Calculated properties

Compound; Space group; Case; Theory; Remark; Result; measured
La2NiGaO6; C2/m; neutral Ga vacancy, 40-atom cell; HSE06; -; "theoretical widest band gap in the vicinity of the Fermi level 0.678 eV; theoretical occupied-unoccupied gap 0.000 eV; maximum local spin moment 0.598 μ_B"; -
CdZn3S3Se; P3m1; neutral S vacancy (site 3 of 6), 48-atom cell; r2SCAN; -; "theoretical widest band gap in the vicinity of the Fermi level 1.304 eV; theoretical occupied-unoccupied gap 1.304 eV"; -
BeHg6Te7; R3; neutral Cu interstitial, 28-atom cell; HSE06; -; "theoretical widest band gap in the vicinity of the Fermi level 0.294 eV; theoretical occupied-unoccupied gap 0.000 eV"; -
ZnTiNb2O8; P2; Cd substitutional on Zn, on 1 of 4 sublattice sites; HISS; -; "theoretical widest band gap in the vicinity of the Fermi level 4.995 eV; theoretical occupied-unoccupied gap 4.995 eV"; -
PbCd2Te3; Pmn21; neutral vacancy on the Te sublattice (next to 3 Cd and 1 Pb), supercell of 24 atoms; HSE06; -; "theoretical widest band gap in the vicinity of the Fermi level 1.258 eV; theoretical occupied-unoccupied gap 1.258 eV"; -
Be4CdZn3Te8; P3m1; -; DD-r²SCANH; -; "theoretical widest band gap in the vicinity of the Fermi level 2.439 eV; theoretical occupied-unoccupied gap 2.439 eV"; -
AlSeAt; C2/m; neutral vacancy on the At sublattice, supercell of 36 atoms; DD-PBE0; -; "theoretical widest band gap in the vicinity of the Fermi level 2.070 eV; theoretical occupied-unoccupied gap 2.070 eV; net spin magnetic moment per cell 1 μ_B; maximum local spin moment 0.235 μ_B"; -
Cd3ZnSSe3; Pm; -; DD-r²SCANH; -; "theoretical widest band gap in the vicinity of the Fermi level 2.026 eV; theoretical occupied-unoccupied gap 2.026 eV"; -
Ga7AlP8; Pm; neutral P vacancy (site 4 of 6), 32-atom cell; HSE06; -; "theoretical widest band gap in the vicinity of the Fermi level 1.089 eV; net spin magnetic moment per cell 1 μ_B; maximum local spin moment 0.197 μ_B"; -
Y2LuAlO6; R-3; Hf substituting for Y, 1 in 8; TM; -; "theoretical widest band gap in the vicinity of the Fermi level 3.116 eV; theoretical occupied-unoccupied gap 0.621 eV"; -
CuBS2; I-42d; -; mBJ; -; "theoretical widest band gap in the vicinity of the Fermi level 2.300 eV; theoretical occupied-unoccupied gap 2.300 eV"; band gap = 3.61 eV (powder, UV-Vis diffuse reflectance)
Cd3HgSe4; Pm; Au substitutional on Cd (site 1 of 3), on 1 of 12 sublattice sites; HSE06; -; "theoretical widest band gap in the vicinity of the Fermi level 0.473 eV; maximum local spin moment 0.173 μ_B"; -
Li2O; P42/mnm; N substitutional on O, on 1 of 8 sublattice sites; HSE06; -; "theoretical widest band gap in the vicinity of the Fermi level 2.224 eV; theoretical occupied-unoccupied gap 2.224 eV; net spin magnetic moment per cell 1 μ_B; maximum local spin moment 0.712 μ_B"; undoped Li2O (Fm-3m): optical gap = 6.6 eV (optical absorption)
Sn3PtS7Se; Cm; -; vdW-DF-cx; -; "theoretical widest band gap in the vicinity of the Fermi level 0.834 eV; theoretical occupied-unoccupied gap 0.834 eV"; -
SrZn2F6; C2/m; neutral vacancy on the Zn sublattice, supercell of 36 atoms; RS-DDH; -; "theoretical widest band gap in the vicinity of the Fermi level 6.347 eV; theoretical occupied-unoccupied gap 0.000 eV; maximum local spin moment 0.283 μ_B"; -
tetragonal SrTiO3; -; Ba substitutional on Sr, on 1 of 8 sublattice sites; HSE06; -; "theoretical widest band gap in the vicinity of the Fermi level 3.289 eV; theoretical occupied-unoccupied gap 3.289 eV"; undoped SrTiO3 (perovskite, I4/mcm): band gap = 3.26 eV (single crystal, 3 K, optical absorption)
Ba2ScRuO6; Fm-3m; -; r²SCANh; not the ground state; "theoretical widest band gap in the vicinity of the Fermi level 1.651 eV; theoretical occupied-unoccupied gap 1.651 eV; maximum local spin moment 1.816 μ_B"; ordered moment = 2.04 μB (for Ru, 3 K, neutron powder diffraction)
Cd2SnSi2O8; C2/m; neutral interstitial O, supercell of 26 atoms; HSE06; -; "theoretical widest band gap in the vicinity of the Fermi level 2.662 eV; theoretical occupied-unoccupied gap 2.662 eV"; -
MnCrF5; C2/c; Cd substituting for Cr, 16.7% Cd; LC-ωPBE; doubtful: the cell isn't fully relaxed; "theoretical widest band gap in the vicinity of the Fermi level 3.696 eV; theoretical occupied-unoccupied gap 3.696 eV; net spin magnetic moment per cell 44 μ_B; maximum local spin moment 4.422 μ_B"; -
InAl2NP2; Imm2; -; HISS; -; "theoretical widest band gap in the vicinity of the Fermi level 2.210 eV; theoretical occupied-unoccupied gap 2.210 eV"; -
monoclinic AlNbO4; -; Ir substitutional on Nb, Ir doping level: 16.7%; HSE06; -; "theoretical widest band gap in the vicinity of the Fermi level 2.185 eV; theoretical occupied-unoccupied gap 2.185 eV; net spin magnetic moment per cell 2 μ_B"; -
TlZnCl3; C2/m; -; B3PW91; -; "theoretical widest band gap in the vicinity of the Fermi level 5.348 eV; theoretical occupied-unoccupied gap 5.348 eV"; -
AgAlSe2; P42/m; Cd substitutional on Al, on 1 of 8 sublattice sites; HSE06; -; "theoretical widest band gap in the vicinity of the Fermi level 3.056 eV; theoretical occupied-unoccupied gap 0.000 eV"; undoped AgAlSe2 (chalcopyrite, I-42d): band gap = 2.55 eV
Pb4Cd3S7; Cm; neutral H interstitial, supercell of 42 atoms; HSE06; doubtful: the k-mesh, or the interpolation on it, may be too coarse; theoretical widest band gap in the vicinity of the Fermi level 1.151 eV; -
Cd2Si2PAs3; C2; -; CAM-B3LYP; -; "theoretical widest band gap in the vicinity of the Fermi level 4.230 eV; theoretical occupied-unoccupied gap 4.230 eV"; -
Sr2FeAs2O6; C2/m; neutral vacancy on the Sr sublattice, supercell of 33 atoms; HISS; doubtful: the result may owe much to the strain of another method's geometry; "theoretical widest band gap in the vicinity of the Fermi level 1.597 eV; theoretical occupied-unoccupied gap 1.597 eV"; -
hexagonal GaTe; -; Ta substitutional on Te, on 1 of 16 sublattice sites; r²SCAN+D3(BJ); -; "theoretical widest band gap in the vicinity of the Fermi level 0.249 eV; theoretical occupied-unoccupied gap 0.000 eV"; GaTe (P63/mmc): smallest direct gap = 1.45 eV (film, optical transmission)
CsCaN3O6; R3; K substitutional on Cs, on 1 of 4 sublattice sites; PBEsol; -; "theoretical widest band gap in the vicinity of the Fermi level 2.598 eV; theoretical occupied-unoccupied gap 2.598 eV"; -
Cs2In2As2O; C2/m; -; HSE06; -; "theoretical widest band gap in the vicinity of the Fermi level 1.684 eV; theoretical occupied-unoccupied gap 1.684 eV"; -
Cs2LiRhCl6; P-3m1; -; HSE06; -; "theoretical widest band gap in the vicinity of the Fermi level 3.571 eV; theoretical occupied-unoccupied gap 3.571 eV"; -
NaBiZr2O6; C2/m; -; HSE06; -; "theoretical widest band gap in the vicinity of the Fermi level 4.298 eV; theoretical occupied-unoccupied gap 4.298 eV"; -
SnSb2Te4; R-3m; -; TASK; -; "theoretical widest band gap in the vicinity of the Fermi level 0.587 eV; theoretical occupied-unoccupied gap 0.587 eV"; -